| Formula | Symmetry | Theory | Volume [A^3/atom] | observed |
|---|---|---|---|---|
| ScNiB4 | Cmmm | DFT (r2SCAN) | 8.7 | ScNiB4 (Pbam): volume 8.84 Å³/atom (diffraction) |
| hexagonal YGaO3 | P6_3cm | r2SCAN+rVV10 | 12.2 | - |
| rubidium astatide | Pm-3m | r2SCAN+rVV10 | 44.9 | - |
| Y4CuV3O16 | C222 | r2SCAN+U | 13.4 | - |
| BaPdO2 | Cmcm | DFT (r2SCAN) | 19.0 | - |
| PbSc16Si15O56 | R-3m | DFT (r2SCAN) | 9.3 | - |
| lanthanum oxytelluride | I4/mmm | r2SCAN+rVV10 | 22.1 | volume 22.26 Å³/atom (diffraction) |
| Cs4GeO4 | C2/c | hybrid DFT (HSE06) | 24.7 | - |